Compound & Symmetry & System & Functional & Result & measured \\
\hline
AlVO4 & Cmcm & - & HSE & calculated minimum direct band gap 4.705 eV & - \\
La$_{3}$YAl$_{2}$O$_{9}$ & P3m1, no. 156 & - & GGA-PBEsol & formation energy per atom -3.04 eV per atom & - \\
VTaMnGe & F$\bar{4}$3m, no. 216 & fixed VCrMnGe cell & r²SCAN & calculated bandgap 0.00 eV & - \\
MgZn$_{5}$Se$_{2}$Te$_{4}$ & P3m1, no. 156 & - & MVS & hole eff. mass (directional harmonic avg.) 0.461 mₑ & - \\
BaAgPO$_{4}$ & P$\bar{4}$2c, no. 112 & - & r²SCAN & absorption edge at α = 10 μm⁻¹ 5.822 eV; reflectance R at λ = 589 nm 6.502 %; n(589 nm) 1.685; imaginary part of the refractive index at 589 nm 0.000; n(193 nm) 2.058; imaginary part of the refractive index at 193 nm 0.352 & - \\
Sc4CaSrO8 & Amm2, no. 38 & in the SrCaY4O8 lattice & GGA-PBEsol & hole eff. mass (directional harmonic avg.) 1.348 mₑ & - \\
La$_{3}$YIn$_{4}$ & P4/mmm, no. 123 & - & MACE-MPA-0 (machine-learned potential) & Voigt–Reuss–Hill shear modulus 15.81 GPa; E$_{Hill}$ 42.84 GPa; C$_{11}$ 56.14 GPa; C$_{12}$ 42.59 GPa; C$_{13}$ 47.04 GPa; C$_{33}$ 57.70 GPa & - \\
Ni2Cu4In7Sn & Pm & - & GGA-PBEsol & DOS within ~0.4 eV of E$_{F}$ 0.429 states/eV per atom & - \\
La$_{2}$Pt$_{5}$Si$_{2}$ & P4/mmm, no. 123 & - & optB86b-vdW+U & DOS within ~0.2 eV of E$_{F}$ 0.428 states/eV per atom & - \\
NbWMoSe$_{6}$ & P3m1, no. 156 & fixed NbWMoS$_{6}$ cell & r2SCAN+rVV10 & compression modulus 105 GPa & - \\
Ni3Sb & P63/mmc & at 20 GPa & r²SCAN & mean atomic volume 11.5 Å3/atom & Ni3Sb (Pmmn) at ambient pressure: volume = 13.02 Å³/atom (diffraction) \\
NpPt & Cmcm & - & HSE & DOS within ~0.2 eV of E$_{F}$ 0.531 states/eV per atom; spin polarization near the Fermi level 11.25 %; maximum atom-resolved spin moment 3.785 μB & - \\
CO2 & Fm-3m & - & LDA & DOS within ~0.4 eV of E$_{F}$ 0.554 states/eV per atom; relative energy E$_{rel}$ (reference: R$\bar{3}$c structure) 3360 meV atom⁻¹ & - \\
Co$_{2}$Ni$_{3}$Pd$_{3}$ & P2/m, no. 10 & - & BEEF-vdW & net magnetization 0.81 μ_B/atom & - \\
CsCl-type SrO & - & at 20 GPa & r²SCAN & mean atomic volume 13.0 Å3/atom & SrO (Fm-3m) at ambient pressure: volume = 17.18 Å³/atom (diffraction) \\
CrSn$_{2}$O$_{6}$ & P4$_{2}$/mnm, no. 136 & uniaxially strained by -2.4% along [110], zero transverse strain & HSE & net magnetization 0.22 μ_B/atom & - \\